Cd3ZnSe3Te in Pm, (010) plane strained biaxially by -2.4% by r2SCAN => lowest zone-centre optic mode frequency (negative when imaginary) 32.87 cm-1
Ru5Ag3 in Amm2 by PBEsol => lowest zone-centre optic mode frequency (negative when imaginary) 61.50 cm-1, electron-phonon mass enhancement parameter λ 0.595, mean free path of electrons at room temperature 1.939 nm
ZrNi2Si2 in I4/mmm, -2.25% biaxial strain in the (110) plane by HSE06 (remark: without LO-TO splitting) => ω_max(Γ) 512 cm-1
NaTaO3 in R3c by r2SCAN => directionally averaged lattice thermal conductivity κL at room temperature 3.870 W m⁻¹ K⁻¹, c-axis κ_lat at room temperature 4.054 W m⁻¹ K⁻¹, directionally averaged lattice thermal conductivity at room temperature without isotope scattering 3.872 W m⁻¹ K⁻¹
Ag2InAlSe4 in I-4 by r2SCAN => ΔEf -0.64 eV atom⁻¹
8H-SiC, +3% strain applied along the [1-100] axis by r2SCAN+D3(BJ)-ATM (remark: without LO-TO splitting) => ω_max(Γ) 961 cm-1 [measured: unstrained SiC (3-layer polytype, F-43m): highest zone-centre phonon = 795 cm⁻¹ (Raman)]
Mg3N2 in R-3c, -0.5% uniaxial strain along [0001] by PBEsol (remark: without LO-TO splitting) => ω_max(Γ) 556 cm-1
Ba3SrO4 in Pm-3m by r2SCAN => ρ 5.742 g/cm3, mean nearest-neighbour (NN) spacing 2.731 Å, unit-cell edge length a 5.462 Å, mean nearest-neighbour (NN) distance of barium for a coordination number of 6 2.731 Å, mean nearest-neighbour (NN) distance of strontium for a coordination number of 6 2.731 Å